Computed values

Formula  Space group  System  Functional  Remark  Result  experiment
tetragonal MgCd4S5  #82  -  strained cells' stresses (r2SCAN+rVV10)  -  longitudinal modulus, as AMSET was given it 85 GPa  -
monoclinic SiSe2 (silicon(IV) selenide)  #14  -  HSE06, with r2SCAN's spin-orbit correction  -  calculated band gap in the photodiode 3.08 eV  -
4H-carborundum  #186  (21-30) slab  r2SCAN  -  surface energy 3.14 J/m2  SiC (phase not stated): mean surface energy = 2.8 J/m² (ceramic)
Sr3CaGe8  R32  -  r2SCAN, with independent particles  -  film's extinction coefficient k at 193 nm 2.07; film's refractive index n at 193 nm 0.83  -
rhombohedral KGdS2  #166  -  HSE06 with independent particles  -  Abbe number on HSE06's bands 16.2; electronic permittivity by independent particles on HSE06's bands 4.54; absorption coefficient at 193 nm on HSE06's bands 60.77 per μm  -
orthorhombic Na2PdS2  #36  -  HSE06+D3  -  calculated band gap 2.08 eV  -
CuAu-type copper thiogallate  -  -  derived from AMSET without the carriers' screening of phonons (r2SCAN's bands fitted to HSE06's, with spin-orbit coupling), and from the phonons' Boltzmann equation (r2SCAN)  -  peak figure of merit with electrons at 600 K for the lattice scaled from 300 K 0.063  -
Ba2ScO4  I4/mmm  -  r2SCAN  -  resistivity times mean free path 38.9 10⁻¹⁶ Ω m²; resistivity times mean free path, along the best axis 26.5 10⁻¹⁶ Ω m²; resistivity times mean free path, along the worst axis 50.9 10⁻¹⁶ Ω m²; spin polarisation of the current, negative for the minority spin -100 %  -
orthorhombic Nb4V2Si5  #72  -  r2SCAN, with independent particles  -  film's extinction coefficient k at 365 nm 2.61; film's refractive index n at 365 nm 2.92  -
triclinic TlSnSe3  #2  -  HSE06  -  calculated band gap 1.27 eV  -
LiZn2InTe4  I-42m  -  HSE06+D3  -  magnetic moment 0.00 μB/atom  -
monoclinic Cu3AsSe3S  #8  -  HSE06  -  calculated band gap 0.52 eV  -
orthorhombic Th2Ru2Pb  #65  -  rev-vdW-DF2  -  density 12.18 g/cm³; energy above competing phases -55 meV/atom; states at Fermi level 0.62 per eV per atom  -
rhombohedral ScTiNi2Sn2  #160  -  r2SCAN  -  bulk modulus 118 GPa  -
rock-salt titanium(III) nitride  #225  -  r2SCAN  -  resistivity at 300 K of a square wire 8 nm wide in r2SCAN, with any correction for spin-orbit coupling 21.1 μΩ cm; Drude lifetime of the electrons at 300 K in r2SCAN, with any correction for spin-orbit coupling 4.8 fs; phonon-limited resistivity at 77 K by Ziman's formula in r2SCAN, with any correction for spin-orbit coupling 1.19 μΩ cm; plasma energy in r2SCAN, with any correction for spin-orbit coupling 7.86 eV; rise of the phonon-limited resistivity with temperature at 300 K 0.435 % per K; ratio of the highest to the lowest resistivity by direction in r2SCAN, with any correction for spin-orbit coupling 1.00  -
tetragonal Tl2MgSnTe4  #121  -  HSE06  -  calculated least direct gap 0.98 eV; calculated band gap with spin-orbit coupling 0.79 eV  -
trigonal W2SeS3  #156  -  vdW-DF-cx  -  formation energy -0.81 eV/atom  -
tetragonal SrMn2P2  #139  -  r2SCAN  -  density 4.36 g/cm³; energy above competing phases -123 meV/atom; cohesive energy 4.00 eV/atom  -
tetragonal KAgO  #139  -  HSE06  -  volume 22.6 Å³/atom  volume = 22.40 Å³/atom (diffraction)
cubic YB6 (yttrium hexaboride)  #221  -  r2SCAN, from the Fermi surface  -  mean plasma frequency 5.90 eV  plasma energy = 5.2 eV (by optical spectroscopy, on a single crystal)
trigonal Ba3SrNb2O9  #164  -  r2SCAN  -  magnetic moment 0.00 μB/atom  -
rhombohedral gadolinium chromium borate  -  -  r2SCAN+U  -  magnetic moment 0.80 μB/atom  -
orthorhombic Sr3Sn4  #63  -  r2SCAN  -  spin polarisation of the current, negative for the minority spin 0.00 %; lowest plasma frequency of any direction 1.56 eV; highest plasma frequency of any direction 2.79 eV; resistivity times mean free path 44.1 10⁻¹⁶ Ω m²; resistivity times mean free path, along the best axis 31.9 10⁻¹⁶ Ω m²; resistivity times mean free path, along the worst axis 81.0 10⁻¹⁶ Ω m²  -
Ta3NbC4  Cmmm  -  Ziman's formula (on r2SCAN's electron-phonon coupling, with PBEsol's spin-orbit correction)  -  rise of the phonon-limited resistivity with temperature at 300 K in r2SCAN, with any correction for spin-orbit coupling 0.393 % per K  -
monoclinic Sc2CoGeSi  #12  -  PBEsol  -  volume 16.0 Å³/atom  -
L10 CrPt  #123  -  r2SCAN  -  volume 14.3 Å³/atom  -
tetragonal TiWAu  #129  spin-orbit: if heavy  the Boltzmann equation for a metal (r2SCAN, scaled by Ziman's formula, with PBEsol's spin-orbit correction)  -  phonon-limited resistivity at 77 K by Ziman's formula in r2SCAN, with any correction for spin-orbit coupling 2.96 μΩ cm  -
Ca3Au2Ge3  Cmcm  (021) surface  r2SCAN  perhaps lowered by a distortion  surface energy 0.89 J/m2  -
hexagonal Ca2ZnGa3  #187  -  r2SCAN  -  magnetic moment 0.00 μB/atom  -
rhombohedral Sc2Zn15Al2  #166  -  r2SCAN  -  formation energy -0.21 eV/atom  -
SnO(SO4)  C2/c  -  the Bethe-Salpeter equation (on r2SCAN's bands, from G0W0's gap)  -  calculated photon energy of the first bright exciton (counted from G0W0's gap) 5.28 eV  -
orthorhombic La3AlTe6  #36  -  r2SCAN+rVV10  -  density 5.61 g/cm³; energy above competing phases 30 meV/atom; cohesive energy 4.66 eV/atom  -